Bi2CoNiO6 in P4mm, No. 99 by GGA-PBEsol -> net magnetic moment 0.14 μB/atom
Li4NCl in P-6m2, No. 187 by rev-vdW-DF2 -> density 1.693 g/cm³, mean distance to the nearest neighbour 2.110 Å, lattice constant a 3.636 Å, lattice constant c 6.614 Å, mean distance from the Li site to its first shell of neighbours 2.255 Å
CSi3 in P-4m2, at 9 GPa by Tersoff (force field) (remark: without LO-TO splitting) -> highest zone-center phonon frequency 946 cm-1
covellite CuS in P6_3/mmc, No. 194, uniaxial strain ∥ [0001]: +2.4% by GGA-PBE -> calculated band gap 0.00 eV
Cs2BaSnBr5Cl in Amm2 by PBE+D3 -> formation energy -2.12 eV/atom
LuZrNbAl in Pmm2, No. 25 by PET-MAD-S 1.6 (machine-learned potential) (remark: without LO-TO splitting) -> highest zone-center phonon frequency 265 cm-1
YAlSi in Cmcm, No. 63 by GGA-PBEsol -> density 4.157 g/cm³, mean distance to the nearest neighbour 2.726 Å, lattice constant a 3.980 Å, lattice constant b 10.19 Å, lattice constant c 5.672 Å, mean distance from the Si site to its 9 nearest neighbours 2.817 Å; vs experiment: a = 3.995, b = 10.298, c = 5.708 Å (powder XRD refinement, on the paper's own axes)
CaZn3O4 in Amm2, No. 38 by mBJ -> mean electron effective mass 0.38 m_e
ordered Zr0.8Hf0.2O2 in R-3m, No. 166, under an applied pressure of 4 GPa by GGA-PBEsol -> volume 10.6 Å³/atom
ordered GaSe0.5S0.5 in P-6m2, No. 187 by HSE06@PBE -> calculated smallest direct gap 1.768 eV
BiFeO3 in R3c, +1% biaxial strain in the (0001) plane by GGA-PBE (remark: not the ground state) -> net magnetic moment 0.82 μB/atom; vs experiment: BiFeO3 (perovskite): saturation moment per atom 0.01 μB (in a saturating field, 5 K, weak ferromagnetism of canted antiferromagnet, epitaxial film, SQUID magnetometry)
SbScAl2O6 in R3, No. 146 by GGA-PBEsol -> formation energy -2.67 eV/atom